First-principles data

Crystal  Space group  Case  Method  Remark  Result  measured
CsCl-type YCu  -  -  rVV10  -  Poisson's ratio (Hill average) 0.296; longitudinal speed of sound in a polycrystal 4.462 km/s; transverse speed of sound in a polycrystal 2.402 km/s; elastic Debye temperature 288.7 K  Poisson's ratio = 0.3 (from measured elastic constants); YCu (Pnma): Debye temperature = 260 K (calorimetric, calorimetry 2-80 K)
Sr₂F₃Cl(11-20) surface  R3m  4.2 Å thick film  PBE+D3(BJ)  -  theoretical band gap 5.1 eV  -
ordered Mg₀.₅Zn₀.₅Te  R3m  -  PBE0@PBE  -  theoretical smallest direct gap 2.879 eV  -
Ba₂CuHgS₄  P4/mmm  neutral point defect Hg_{S} (5-fold site), 32-atom host supercell, chemical potentials taken from the elemental phases  GGA-PBE  doubtful: it includes the strain energy of another functional's geometry  formation energy 1.7 eV  -
ordered CdS₀.₂₅Se₀.₂₅Te₀.₅  Pmm2  -  MACE-MPA-0 (machine-learned potential)  -  formation energy -0.5 eV per atom  -
K₂Sb₂HfS₆(10-10) surface  P-3  11.7 Å thick film  GGA-PBE  -  ionization potential 3.9 eV  -
TiSi3C4  P3m1  (11-20) surface, 7.8 Å film  LDA  doubtful: it includes the strain energy of another functional's geometry  surface energy 2.5 J/m²  -
ordered Cs₀.₅K₁.₅PO₃F  Pmn2₁  -  LAK  -  mean electron effective mass 0.50 electron masses  -
MgGeSn₂O₆  R3  -  PBEsol+U  -  mean electron effective mass 0.80 electron masses  -
ordered Ge₁.₅Si₁.₅N₄  P-6  -  LDA  -  formation energy -1.0 eV per atom  -
LiAlS₂(11-20) surface  R3m  11.3 Å thick film  r²SCAN  -  electron affinity 3.6 eV  -
tetragonal CuZr₂(110) surface  -  9.0 Å thick film  GGA-PBEsol  -  density of states within about 0.2 eV of the Fermi level 1.296 states/eV per atom  -
zinc-blende AlAs(110) surface  F-43m  8.0 Å thick film  HSE  -  electron affinity 4.0 eV  AlAs (zincblende, F-43m): electron affinity = 3.5 eV (298 K)
HfWC(11-20) surface  P3m1  7.7 Å thick film  PET-OMat-S (machine-learned potential)  -  surface energy 2.8 J/m²  -
In₃PAsSb(010) surface  Cm  6.6 Å thick film  HSE  -  ionization potential 5.3 eV  -
Al₅GaN₆(10-10) surface  P31m  9.4 Å thick film  LDA  doubtful: it includes the strain energy of another functional's geometry  surface energy 2.5 J/m²  -
MoSi2-type Ti2Zn  I4/mmm  (110) surface, 6.4 Å film  GGA-PBE  -  surface energy 1.9 J/m²  -
ordered Sn₀.₁₈₇₅Si₀.₁₈₇₅Ge₀.₆₂₅  Imm2  point defect Al_{Sn} (next to 2 Ge and 2 Si), substituted fraction x = 1/6  LDA  -  theoretical gap between filled and empty levels 0.000 eV  -
In2SeS  P3m1  sheet, 2 layers  GLLB-SC  -  mean electron effective mass 0.22 electron masses  -
CuInSSe  Pmm2  neutral Cu vacancy, 32-atom cell, from the pure elements  GGA-PBEsol  -  formation energy 0.6 eV  -
SiC₂N₄  Pn-3m  -  GGA-PBE  -  theoretical widest gap near the Fermi level 4.249 eV; theoretical gap between filled and empty levels 4.249 eV  -
ReSSe  P-3m1  atomically thin sheet, N = 2 layers  GGA-PBEsol  -  density of states within about 0.2 eV of the Fermi level 0.596 states/eV per atom  -
HfZr₂CN₂  Immm  -  r²SCAN  -  density of states within about 0.4 eV of the Fermi level 0.246 states/eV per atom  -
CoNi3Si8  P4/mmm  neutral Ni vacancy (site 1 of 2), 48-atom cell  r²SCAN  -  density of states within about 0.4 eV of the Fermi level 0.188 states/eV per atom  -